First-principles data

alpha-lithium boronitride by r²SCAN, on the structure from r²SCAN+rVV10 -> high-frequency dielectric constant calculated with r2SCAN 3.65
W2NiC2 (I4/mmm), no spin by r²SCAN -> formation energy 0.16 eV/atom
Ni-Pd compound Ni$_{5}$Pd$_{3}$ (P4/mmm, no. 123) by r²SCAN -> mean atomic volume 12.3 Å^3/atom
Cl$_{4}$H$_{5}$P (Cc, no. 9) by r²SCAN+D4 -> mean atomic volume 16.9 Å^3/atom
LaAuCd2 (Cmcm) by r²SCAN -> mass density 9.60 g/cm3, cohesive energy 2.96 eV/atom, total DOS at the Fermi energy 0.508 per eV per atom
Mn-Pd compound MnPd$_{2}$ (Pnma, no. 62) by r²SCAN -> mass density 9.95 g/cm3, energy above the convex hull of competing phases 43 meV/atom, cohesive energy 4.22 eV/atom, total DOS at the Fermi energy 0.28 per eV per atom
hafnium niobium iodide HfNbI$_{6}$ (P-62m, no. 189), treated as non-magnetic by r²SCAN+D4 -> mean atomic volume 39.2 Å^3/atom
cubic AlO$_{4}$V$_{2}$ by GGA-PBE -> formation energy -2.40 eV/atom
Cl$_{2}$IV (P-1, no. 2) by r²SCAN+U -> mean atomic volume 30.1 Å^3/atom
L12 Cu3Au (Pm-3m) by r²SCAN -> mean atomic volume 13.0 Å^3/atom [measured: volume 13.08 Å³/atom (diffraction)]
silver cobalt fluoride AgCoF$_{4}$ (Cmcm, no. 63) by r²SCAN+U -> mean atomic volume 15.1 Å^3/atom
ordered LaI$_{2.25}$Br$_{0.75}$ (Pm, no. 6) by GGA-PBEsol -> mean atomic volume 36.1 Å^3/atom